Q: What does PET-OMAD-S (machine-learned potential) give for CaRu4Sn6 in I-42m, No. 121?
A: The average volume per atom is 20.8 Å3/atom.

Q: What does MACE-MPA-0 (machine-learned potential) give for MnFePt6Ni in Fmm2, No. 42?
A: The average volume per atom is 14.7 Å3/atom.

Q: What does r²SCAN give for Hf2Ir in I4/mmm, No. 139?
A: The average volume per atom is 18.5 Å3/atom.

Task: estimate the WC result for MgGeSb2 in P3m1, No. 156.
Answer: average volume per atom 32.4 Å3/atom

Task: estimate the GGA-PBEsol result for Ta3Mo in P21/m, No. 11.
Answer: average volume per atom 17.0 Å3/atom

Q: What does SevenNet-0 (machine-learned potential) give for Mn2Fe in C2/m, No. 12?
A: The average volume per atom is 10.7 Å3/atom.

Q: What does MACE-MPA-0 (machine-learned potential) give for cubic CaGeO3 perovskite in Pm-3m?
A: The average volume per atom is 10.9 Å3/atom.
As measured, CaGeO3 (Pnma) has a volume of 10.32 Å³/atom (diffraction).

Q: What does GGA-PBEsol give for MgSn2Pb2Se5 in Cm, No. 8?
A: The average volume per atom is 26.1 Å3/atom.

Task: estimate the GGA-PBEsol result for Pt12Co2Ni in I4/m, No. 87.
Answer: average volume per atom 14.2 Å3/atom

Q: What does PET-OMat-S (machine-learned potential) give for Zr6AlGaP in P-6, No. 174?
A: The average volume per atom is 20.2 Å3/atom.

Task: estimate the HSE result for orthorhombic LuFeO3 in Pnma, No. 62.
Answer: average volume per atom 11.0 Å3/atom
As measured, it has a volume of 10.94 Å³/atom (diffraction).

Q: What does SOGGA give for Co4P4Te3Se in Pc, No. 7?
A: The average volume per atom is 15.6 Å3/atom.